{"compound": "sodium tetrachlorobismuthate (NaBiCl4)", "space_group": "No. 2", "method": "r²SCAN", "remark": "without LO-TO splitting", "highest Γ-point phonon frequency [cm⁻¹]": 265}
{"compound": "Cu3Au-type MnPt3", "experimental value": "net moment 1.01 μB/atom (give or take 0.08, on a bulk sample)", "method": "r²SCAN", "total magnetic moment per atom [μB/atom]": 1.1}
{"compound": "AgSnSb3Te3", "space_group": "No. 160", "method": "LDA", "V/N [A^3/atom]": 28}
{"compound": "Ca2Pt2Al", "space_group": "No. 15", "method": "r²SCAN", "calculated bandgap [eV]": 0.0}
{"compound": "SrMg2In2", "space_group": "No. 139", "method": "r²SCAN+rVV10", "solar absorptance of a flat surface [%]": 41, "localized surface plasmon resonance quality factor −ε1/ε2 at 300 nm": 0.93}
{"compound": "zircon-type scandium orthoarsenate", "method": "r²SCAN", "remark": "without LO-TO splitting", "highest Γ-point phonon frequency [cm⁻¹]": 912}
{"compound": "TlCrSnS4", "space_group": "No. 6", "method": "r²SCAN+rVV10", "electron effective mass [m0]": 0.62}
{"compound": "Na3NbO4", "space_group": "C2/m", "experimental value": "Na3NbO4 (form A, monoclinic, C2/m): density 3.84 g/cm³ (X-ray density, Z = 8, X-ray powder diffraction)", "method": "r²SCAN+rVV10", "theoretical density [g/cm3]": 3.32, "atomization energy per atom [eV/atom]": 5.12}